{"formula": "Pb₂(VO)₃(SeO₃)₅", "sg": "Pnma, no. 62", "xc": "PBEsol", "ΔE_f [eV/atom]": -1.40}
{"formula": "β-plumbic oxide", "sg": "P4₂/mnm, no. 136", "xc": "BEEF-vdW", "ΔE_f [eV/atom]": -0.80, "experimental value": "formation enthalpy -277.4 kJ/mol, or -0.9584 eV/atom (plattnerite, 298.15 K)"}
{"formula": "NbF5", "sg": "C2/m", "xc": "HSE06", "remark": "it relaxed far from the starting structure", "ΔE_f [eV/atom]": -3.24, "experimental value": "formation enthalpy -1814.7 kJ/mol (298 K)"}
{"formula": "antifluorite dilithium telluride", "sg": "Fm-3m, no. 225", "xc": "BEEF-vdW", "ΔE_f [eV/atom]": -1.05, "experimental value": "formation enthalpy -85 kcal/mol (298 K)"}
{"formula": "C15 TaCo2", "sg": "Fd-3m", "xc": "vdW-DF3-opt2", "ΔE_f [eV/atom]": -0.24}
{"formula": "Zr₂InC MAX phase", "xc": "rVV10", "ΔE_f [eV/atom]": -0.66}
{"formula": "monoclinic tungstia", "sg": "P2₁/c, no. 14", "xc": "BEEF-vdW", "ΔE_f [eV/atom]": -2.15, "experimental value": "formation enthalpy -842.9 kJ/mol"}
{"formula": "Sc₃CrO₆", "sg": "R-3, no. 148", "xc": "LDA", "ΔE_f [eV/atom]": -3.49}
{"formula": "rhodochrosite (manganous carbonate)", "sg": "R-3c, no. 167", "xc": "r2SCAN", "ΔE_f [eV/atom]": -1.74, "experimental value": "formation enthalpy -895 kJ/mol (MgCO3 type, 298 K)"}
{"formula": "tetragonal CeC2", "sg": "I4/mmm", "xc": "MS2", "ΔE_f [eV/atom]": -0.18, "experimental value": "formation enthalpy -97.1 kJ/mol (tetragonal, 298 K)"}
{"formula": "AlB2-type CrB2", "sg": "P6/mmm", "xc": "HSEsol", "ΔE_f [eV/atom]": -0.31, "experimental value": "formation enthalpy -125.4 kJ/mol (298 K)"}
{"formula": "epsilon-iron monosilicide", "xc": "vdW-DF3-opt2", "ΔE_f [eV/atom]": -0.53, "experimental value": "formation enthalpy -80.3 kJ/mol (298 K)"}